Computed values

Formula, Space group, Method, Bulk modulus [GPa], observed
fcc Cu, -, rVV10, 140, "bulk modulus 140 GPa (293 K, soft)"
Cr2O3, R-3c, optB88-vdW, 215, "bulk modulus 238 GPa (corundum type, Birch-Murnaghan fit, K' fixed at 4)"
Ti5Si3, P63/mcm, rVV10, 140, "bulk modulus 140 GPa (single crystal, Hill average of elastic constants measured by resonance)"
C15 TaV2, -, DFT-LDA, 223, "bulk modulus 194 GPa (C15, 298 K)"
zinc-blende InAs, F-43m, BLYP, 40, bulk modulus 59.1 GPa (300 K)
AlB2-type HfB2, P6/mmm, HSE06+D3, 276, "bulk modulus 282 GPa (powder, radial X-ray diffraction under pressure)"
BiCuOSe, P4/nmm, rev-vdW-DF2, 81, "bulk modulus 83 GPa (powder, synchrotron XRD in diamond anvil cell)"
Sr(NO3)2, Pa-3, optB88-vdW, 38, bulk modulus 33.7 GPa (at 293 K)
antifluorite Li2O, -, AM05, 80, bulk modulus 90 GPa (anti-fluorite)
BeTe, F-43m, DFT (r2SCAN), 59, "bulk modulus 66.8 GPa (zinc blende (B3), powder, 300 K)"
LaPO4, P21/c, PBE0, 112, bulk modulus 117 GPa (polycrystal)
rock-salt TbN, -, B3LYP, 162, bulk modulus 176 GPa (high-pressure X-ray powder diffraction to 43 GPa)